Computed values

| Crystal | Symmetry | Case | lab value | Method | Remark | Result |
|---|---|---|---|---|---|---|
| Hf2TiC3 | P-3m1 | - | - | PET-OMAD-S (machine-learned potential) | - | elastic stiffness constant C44 184.7 GPa; Poisson's ratio νH in the Hill approximation 0.206; longitudinal acoustic velocity (polycrystalline average) 6.532 km s⁻¹; polycrystalline shear wave velocity 3.973 km s⁻¹; θD^el 579.3 K |
| Ba2HF3 | R3m | oxygen incorporated on the fluorine sublattice (site 3 of 3), substituted fraction x = 1/12 | - | PBEsol | - | ΔE_sub 3.96 eV |
| CoPtCu(11-20) slab | P3m1 | thickness t = 5.3 Å | - | PBEsol | - | total magnetic moment per atom 0.72 μB/atom |
| AsP3 | Cm | - | - | LDA | doubtful: it includes the strain energy of another functional's geometry | mixing energy relative to P and As in the Cmce structure 29.34 meV atom⁻¹ |
| ordered AlAs0.25P0.75 | P-43m | neutral aluminum-site vacancy, 32 atoms per supercell, pure elements as reference | - | PBE | - | E_f 4.80 eV |
| orthorhombic germanium selenide | - | freestanding sheet, 2 monolayers | GeSe (Pnma): electron affinity = 4.27 eV (ionisation energy less the band gap) | LDA | - | electron affinity χ 3.80 eV |
| CoPtAuCu | Pmm2 | - | - | PBE | - | cell volume per atom 14.3 A^3/atom |
| 1T-Li2MnO2(0001) slab | - | thickness t = 20.9 Å | - | PBEsol | doubtful | electron affinity χ 1.30 eV |
| ZnCd2S3 | Cmc21 | - | - | Stillinger-Weber (force field) | - | cell volume per atom 23.0 A^3/atom |
| Zr3SiO8 | Cmmm | neutral zirconium-site vacancy (site 1 of 2), 24 atoms per supercell, pure elements as reference | - | PBE | doubtful: it includes the strain energy of another functional's geometry | E_f 14.58 eV |
| tetragonal nickel chromite | - | antimony incorporated on the nickel sublattice, substituted fraction x = 1/4 | - | PBEsol | - | ΔE_sub 1.08 eV |
| Zn2HfSnO6 | Cm | - | - | PBE | - | Sn–neighbour distance averaged over the 6 closest atoms 2.124 Å; Hf–neighbour distance averaged over the 6 closest atoms 2.124 Å |
| trichromium silicide | Pm-3n | - | formation enthalpy = -30 kcal/mol, or -0.325 eV/atom (298 K) | SevenNet-0 (machine-learned potential) | - | formation enthalpy -0.44 eV atom⁻¹ |
| Al2PSb | Cm | (010) surface, 6.2 Å film | - | PBE | - | calculated min. direct gap 0.207 eV |
| rutile iridium oxide | - | - | - | MS2 | - | density of states within about 0.4 eV of the Fermi energy 0.467 states/eV per atom |
| ordered Ba0.5Sr0.5Zr0.5Ti0.5O3 | F-43m | - | - | r2SCAN | - | formation enthalpy -3.50 eV atom⁻¹ |